First-principles data

LDA gives AgSe3 in P4/mmm a volume of 20.7 Å^3/atom.
PBEsol predicts that pyrite-type PtP2 (under biaxial strain of +3% in the (001) plane) has a strain energy of 38.13 meV/atom and an average of the two in-plane principal stresses (tension taken as positive) of 12.47 GPa.
GFN1-xTB (tight binding) predicts that SiGe in P-3m1 (under biaxial strain of +3% in the (0001) plane) has a volume of 24.2 Å^3/atom.
PBE gives chalcopyrite LiInTe2 in I-42d a volume of 34.1 Å^3/atom.
r2SCAN predicts that a two-dimensional (2D) nanosheet of HfZrSn2Te8 has a vacuum work function of 5.23 eV.
r2SCAN gives Ti4PtNi3Si4 in Pm a crystallographic density D_x of 6.960 g cm⁻³, a mean nearest-neighbour distance of 2.404 Å, an a of 6.189 Å, a b-axis length of 3.677 Å, a unit cell dimension c of 7.077 Å and a β angle of the conventional unit cell of 90.38 deg.
LDA+U predicts that BaCr2Bi2O in P4/mmm has an electronic density of states near the Fermi level (within about 0.2 eV) of 0.376 states/eV per atom, a spin polarisation in the vicinity of the Fermi level of 2.86 % and a largest atomic spin magnetic moment of 3.370 μB.
HSE06+D4 predicts that Al2SiO5 in Cmcm has a calculated bandgap of 7.56 eV. In the lab, Al2SiO5 (Pnma) shows a band gap of 9.1 eV (single crystal, XPS valence edge plus core-level electron energy loss onset).
PBE predicts that Ag3Sb in Pmmn (+2% (010) biaxial strain, out-of-plane dimension fixed) has a mean nearest-neighbour distance of 3.004 Å, a smallest first-neighbour distance of antimony of 3.017 Å and a distance from Sb to its farthest first-shell neighbor of 3.203 Å.
r2SCAN gives K3PS2Se2 in Fmm2 (remark: without LO-TO splitting) a top zone-centre optical mode of 546 cm⁻¹.
r2SCAN predicts that HfPtSe4 in P2/m (+3% biaxial strain in the (100) plane, other dimensions held) has a calculated bandgap of 0.22 eV.
rigid-ion Morse (force field) predicts that SrFe2ZrO6 in Imm2 (under biaxial strain of +0.5% in the (001) plane) has a strain energy of 0.460 meV/atom and an average of the two in-plane principal stresses (tension taken as positive) of 1.278 GPa.